Calculated properties

| Compound | Symmetry | System | Functional | Remark | WF [eV] | lab value |
|---|---|---|---|---|---|---|
| niobium diselenide | #194 | 2D slab, 1-layer-thick film | RPBE | - | 5.43 | NbSe2 (P63/mmc): work function = 5.9 eV |
| Ti$_{5}$C$_{2}$N$_{3}$(100) | #12 | 13.4 Å thick film | optB88-vdW | - | 3.50 | - |
| Sc$_{2}$CN(110) | #123 | 4.6 Å thick film | DFT (PBE) | - | 4.09 | - |
| D023 titanium trialuminide(100) | #139 | 9.7 Å thick film | DFT (PBE) | - | 4.35 | - |
| HfSnS$_{2}$Se$_{2}$ | #6 | 2D slab, 2-layer | LAK | doubtful | 6.00 | - |
| δ-hafnium mononitride(110) | - | 12.7 Å thick film | BLYP | - | 2.83 | HfN (Fm-3m): work function = 3.7 eV |
| Nb$_{2}$MoSi$_{6}$(001) | #21 | 13.1 Å thick film | DFT (PBEsol) | - | 3.95 | - |
| hcp yttrium(10$\bar{1}$1) | #194 | 8.2 Å thick film | DFT (PBEsol) | - | 3.21 | Y (hcp, P63/mmc): work function = 3.1 eV (polycrystal) |
| monoclinic NiP2 | C2/c | (001) surface, 7.3 Å film | DFT (PBE) | - | 5.04 | - |
| GaBAs$_{2}$(11$\bar{2}$0) | #160 | 5.5 Å thick film | DFT-LDA | - | 5.11 | - |
| D019 MoCo$_{3}$(0001) | - | 8.2 Å thick film | DFT (PBEsol) | - | 5.13 | - |
| MnFe$_{2}$(0001) | #164 | 11.9 Å thick film | DFT (PBEsol) | doubtful | 4.07 | - |
| AuBe(001) | #198 | 9.3 Å thick film | DFT (PBE) | - | 4.86 | - |
| YAgSi(10$\bar{1}$0) | #189 | 18.0 Å thick film | DFT (PBE) | - | 2.46 | - |
| TaAsP(100) | #12 | 15.9 Å thick film | DFT-LDA | - | 4.96 | - |
| MnP-type palladium monogermanide(010) | #62 | 5.3 Å thick film | DFT-LDA | - | 4.75 | - |
| Cr$_{3}$Se$_{4}$(001) | #12 | 16.8 Å thick film | r2SCAN meta-GGA | - | 4.99 | - |
| TiNbSi$_{4}$(010) | #38 | 3.5 Å thick film | DFT (PBEsol) | - | 4.71 | - |
| Hf$_{3}$ZrCN$_{3}$(11$\bar{2}$0) | #160 | 6.5 Å thick film | DFT (PBE) | - | 3.32 | - |
| niobium metal(111) | - | 7.5 Å thick film | rev-vdW-DF2 | - | 3.94 | work function = 4.37 eV (single crystal, (111) face, recommended from several methods) |
| Cu | - | (0001) film, about 13 Å thick, with Ir for the outermost Cu | SCAN | - | 5.92 | - |
| CoCu(10$\bar{1}$0) | #164 | 6.5 Å thick film | DFT (PBE) | - | 4.67 | - |
| PdAuSn$_{8}$(010) | #21 | 5.8 Å thick film | optB88-vdW | - | 4.35 | - |
| La$_{3}$PTe$_{2}$(110) | #139 | 6.3 Å thick film | DFT (PBEsol) | - | 3.11 | - |
| rock-salt indium(III) nitride(001) | - | 11.6 Å thick film | WC | - | 4.33 | - |
| Ga | Cmce | (010) surface, 3.9 Å film | r2SCAN+D3(BJ) | - | 4.17 | Ga (Cmce): work function = 4.2 eV |
| TlPb | R-3m | (11-20) surface, 5.1 Å film | AM05 | - | 3.65 | - |
| Hf$_{2}$GeSi$_{3}$(100) | #5 | 6.6 Å thick film | DFT (PBE) | - | 4.05 | - |
| Ni$_{2}$Au(100) | #12 | 6.5 Å thick film | DFT-LDA | - | 5.32 | - |
| alpha-iron(110) | - | 9.9 Å thick film | DFT-LDA | - | 4.92 | work function = 5.05 eV (bcc, single crystal, (110) face) |
| Ta$_{2}$NbC$_{3}$(10$\bar{1}$0) | #164 | 8.2 Å thick film | r2SCAN meta-GGA | - | 4.21 | - |
| CoRuGeSi(110) | #99 | 4.4 Å thick film | DFT (PBEsol) | - | 4.92 | - |